{"compound": "P", "space_group": "Cmce", "system": "+0.8% biaxial strain in the (010) plane", "method": "PBE+D4", "frequency of the lowest Γ-point optical mode (negative values denote imaginary frequencies) [cm^-1]": 94.57}
{"compound": "TiS2", "system": "two-dimensional crystal, fixed VS2 cell", "method": "PBEsol", "remark": "doubtful", "work function Φ [eV]": 5.6}
{"compound": "Ba3ZrTi2O9", "space_group": "Amm2", "system": "+1% isotropic strain within the (100) plane", "method": "PBE", "distance from barium to the furthest atom in its first coordination sphere [Å]": 3.238, "out-of-plane strain normal to (100) [%]": -0.660}
{"compound": "PbI2", "system": "two-dimensional crystal", "method": "PBE", "avg. NN distance r_NN [Å]": 3.274, "thickness excluding van der Waals radii [Å]": 3.724, "a [Å]": 4.665, "avg. NN distance at the I site (3 neighbors) [Å]": 3.274}
{"compound": "S", "space_group": "P3221", "method": "HSE06", "computed lowest direct bandgap [eV]": 3.692}
{"compound": "Ti3TlC", "space_group": "Pm-3m", "method": "PET-OMat-S (machine-learned potential)", "average volume per atom [Å³/atom]": 15}
{"compound": "Pd3Si2", "space_group": "P-6m2", "method": "PBEsol", "D_calc [g/cm3]": 8.224, "avg. NN distance r_NN [Å]": 2.479, "a [Å]": 3.979, "lattice parameter c [Å]": 5.528, "avg. NN distance at the Pd site (11 neighbors) [Å]": 2.679}
{"compound": "ordered Sc0.5In0.25Al0.25N", "space_group": "Pmmm", "system": "under an applied pressure of 20 GPa", "method": "r²SCAN", "m_e* [mₑ]": 0.31}
{"compound": "Sc6Co6NiAl16", "space_group": "Fm-3m", "method": "PBE", "a [Å]": 12.07}
{"compound": "ordered InGa0.5Al0.5S3", "space_group": "R3", "system": "R3 site ordering, fraction of unlike pairs = 62%", "method": "PBEsol", "E_f [eV atom⁻¹]": -0.7}
{"compound": "CdIn2O4", "space_group": "Fd-3m", "system": "fixed ZnIn2O4 cell", "method": "PBEsol", "computed band gap E_g [eV]": 1.3}
{"compound": "Tl2CdGeTe4", "space_group": "I-42m", "system": "uniaxial [001] strain of -2%", "method": "PBE", "average volume per atom [Å³/atom]": 34, "observed": "unstrained Tl2CdGeTe4 (I-42m): volume 31.08 Å³/atom (175 K, diffraction)"}
{"compound": "C40 VSi2", "space_group": "P6422", "system": "-4.5% isotropic strain within the (10-10) plane", "method": "r²SCAN", "N(E) within ~0.2 eV of E_F [states/eV per atom]": 0.468, "strain energy per atom [meV per atom]": 87.40, "mean biaxial stress (tension positive) [GPa]": -26.91}
{"compound": "Si3CGe2", "space_group": "Imm2", "system": "+1.5% isotropic strain within the (001) plane", "method": "GFN1-xTB (tight binding)", "computed band gap E_g [eV]": 0.0}
{"compound": "SrAlGe", "space_group": "P-6m2", "method": "LDA", "N(E) within ~0.2 eV of E_F [states/eV per atom]": 0.402, "average Fermi velocity [10⁵ m/s]": 5.963}
{"compound": "PbSrHfSnO6", "space_group": "P4/mmm", "method": "PBEsol", "computed band gap E_g [eV]": 2.1}
{"compound": "Sb2S3", "system": "two-dimensional crystal, uniaxial ε = +4.8% along the shortest lattice translation", "method": "HSE06@PBE", "VBM depth below vacuum [eV]": 6.1}
{"compound": "YSc2N3", "space_group": "P-3m1", "system": "-1% isotropic strain within the (10-10) plane", "method": "LDA", "N(E) within ~0.2 eV of E_F [states/eV per atom]": 0.033}
{"compound": "MnGe4Se2Te3", "space_group": "I4mm", "method": "PBE", "highest spin magnetic moment among all atomic sites [μ_B]": 4.235}
{"compound": "Al3PAs2", "space_group": "I-4m2", "method": "LAK", "harmonic average of the effective mass of holes over crystal directions [mₑ]": 0.316, "G_Hill [GPa]": 50.63, "VRH-averaged elastic modulus E [GPa]": 124.8, "elastic constant C11 [GPa]": 154.0, "elastic constant C12 [GPa]": 23.95}
{"compound": "TiNb", "space_group": "I41/amd", "method": "PBEsol", "N(E) within ~0.2 eV of E_F [states/eV per atom]": 1.679}
{"compound": "Na2FeAlF7", "space_group": "Imma", "method": "PBE+U", "highest spin magnetic moment among all atomic sites [μ_B]": 3.780}
{"compound": "Eu4Ag3InAs4", "space_group": "P-6m2", "method": "RPBE", "computed band gap E_g [eV]": 0.0}
{"compound": "ordered Mg0.5Zn0.5O", "space_group": "P-4m2", "method": "SevenNet-l3i5 (machine-learned potential)", "E_f [eV atom⁻¹]": -2.0}
{"compound": "LaCr9Ge4", "space_group": "I4/mcm", "method": "PBE", "a [Å]": 8.186, "lattice parameter c [Å]": 12.02}
{"compound": "HfTiW2Mo2", "space_group": "Imm2", "method": "PET-MAD-S 1.6 (machine-learned potential)", "incompressibility [GPa]": 176}
{"compound": "ordered GaP0.2As0.2Sb0.6", "space_group": "R3m", "system": "fixed In5PAsSb3 cell", "method": "PBE+D3(BJ)", "computed band gap E_g [eV]": 0.0}
{"compound": "SnSiC2", "space_group": "P-4m2", "system": "+0.8% biaxial strain in the (001) plane", "method": "PBE", "strain energy per atom [meV per atom]": 1.523, "mean biaxial stress (tension positive) [GPa]": 2.353}
{"compound": "ordered W0.75Mo0.25Se2", "space_group": "Pmm2", "method": "HSE06@PBE", "computed band gap E_g [eV]": 1.4}
{"compound": "Ge3Si2C", "space_group": "Cm", "system": "shear strain of +4.5% between the [001] and [010] directions", "method": "GFN1-xTB (tight binding)", "τ [GPa]": 1.051}
{"compound": "Lu2TaNbO8", "space_group": "C2", "method": "SevenNet-l3i5 (machine-learned potential)", "E_f [eV atom⁻¹]": -3.2}
{"compound": "Nb2WCrN2", "space_group": "P4mm", "method": "PBE", "E_f [eV atom⁻¹]": -0.8}